With LDA (VWN), we obtain for Sn3Al (space group P-6m2) (remark: doubtful) a density of states within about 0.2 eV of the Fermi level of 0.524 states/eV per atom and a mean Fermi velocity of 10.55 10⁵ m/s. Calculations on AgAu2Pt (space group F-43m, #216) (on the lattice of AgAu2In) with DFT (PBEsol) yield a density of states within about 0.2 eV of the Fermi level of 0.350 states/eV per atom and a mean Fermi velocity of 8.400 10⁵ m/s. Calculations on hcp nickel with DFT (PBEsol) yield a density of states within about 0.2 eV of the Fermi level of 2.007 states/eV per atom, a spin polarisation near the Fermi level of -83.11 % and a largest spin moment on one atom of 0.599 μB. Experimentally, Ni (Fm-3m) has an ordered moment of 0.6 μB (for Ni, reduced to saturation at 0 K). With LDA (VWN), we obtain for Zn2Sb (space group P4/nmm, #129) a density of states within about 0.2 eV of the Fermi level of 0.362 states/eV per atom. With rev-vdW-DF2, we obtain for PbSi2C2Sn (space group P3m1, #156) a density of states within about 0.2 eV of the Fermi level of 0.291 states/eV per atom. Calculations on Ti9Nb (space group P-6m2, #187) (at 20 GPa) with DFT (PBEsol) yield a density of states within about 0.2 eV of the Fermi level of 1.115 states/eV per atom. With DFT (PBEsol), we obtain for TiVSi2 (space group Immm, #71) (+3% uniaxial strain along [001], other dimensions held) a density of states within about 0.2 eV of the Fermi level of 0.664 states/eV per atom, a mean Fermi velocity of 3.937 10⁵ m/s, an energy relative to the unstrained cell of 9.223 meV/atom and a uniaxial stress, positive in tension of 7.264 GPa. Calculations on WTa2 (space group I4/mmm) (on the lattice of WMo2) with PW91 yield a density of states within about 0.2 eV of the Fermi level of 0.836 states/eV per atom and a mean Fermi velocity of 6.010 10⁵ m/s.